Simulation summary

| Crystal | Space group | System | experiment | Theory | Remark | Result |
|---|---|---|---|---|---|---|
| SnF₄ (tin(IV) fluoride) | I4/mmm | -0.8% biaxial strain in the (001) plane | - | r²SCAN+D3(BJ) | doubtful | shortest bond length from F to its first coordination sphere 1.901 Å |
| Hf3ZrNb2N6 | P3m1 | - | - | DFT-PBE | - | formation enthalpy -1.50 eV atom⁻¹ |
| SnGe₃Se₂Te₂ | Pm | - | - | PBE0@PBE | - | calculated E_g^dir 1.561 eV |
| TiVCN | P4/mmm | - | - | CHGNet 0.3.0 (machine-learned potential) | - | atomic volume 9.4 Å³ per atom |
| In4Se3S | P3m1 | -1.5% biaxial strain in the (0001) plane | - | PBE+D3(BJ) | - | average electron effective mass 0.11 mₑ |
| Hf2TaNbN4 | P3m1 | P3m1 order with 10% unlike pairs | - | DFT-PBEsol | - | atomic volume 10.9 Å³ per atom |
| CoPt₂Ni₉ | Cmmm | - | - | PET-OMat-S (machine-learned potential) | without LO-TO splitting | highest optical phonon frequency at Γ 265 cm^-1 |
| CsCl-type ruthenium aluminide | - | -4.5% uniaxial strain along [001], other dimensions held | - | DFT-PBEsol | - | average nearest-neighbor distance ⟨d_NN⟩ 2.539 Å; shortest bond length from Ru to its first coordination sphere 2.539 Å; maximum first-shell bond length around ruthenium 2.539 Å |
| Ta₆CN₅ | P2/m | at 1.5 GPa | - | DFT-PBEsol | - | N(E) within ~0.4 eV of E_F 0.376 states/eV per atom |
| InAlO₃ | R3c | +1% biaxial strain in the (0001) plane | - | DFT-PBE | - | ε_zz (z normal to the (0001) plane) -0.665 % |
| GeO (germanium monoxide) | - | nanosheet | - | hybrid DFT (HSE06) | - | ionisation energy 6.26 eV |
| H2CdO2 | P-3m1 | - | H2CdO2 (Cm): volume 9.85 Å³/atom (diffraction) | r²SCAN+D3(BJ) | - | atomic volume 9.8 Å³ per atom |
| LiMgCrF6 | P321 | - | - | PBE+U | - | atomic volume 11.1 Å³ per atom |
| W₃MoS₄Te₄ | Pm | - | - | DFT-PBEsol | doubtful: it includes the strain energy of another functional's geometry | formation enthalpy -0.40 eV atom⁻¹ |
| AgAlSSe | Cc | - | - | HSE06@PBE | - | calculated VBM–CBM gap 2.52 eV |
| ZrSi (zirconium monosilicide) | P6₃/mmc | -1.6% biaxial strain in the (0001) plane | unstrained ZrSi (B27, Pnma): band gap 0 eV (metallic, no gap) | DFT (r2SCAN) | - | calculated VBM–CBM gap 0.00 eV |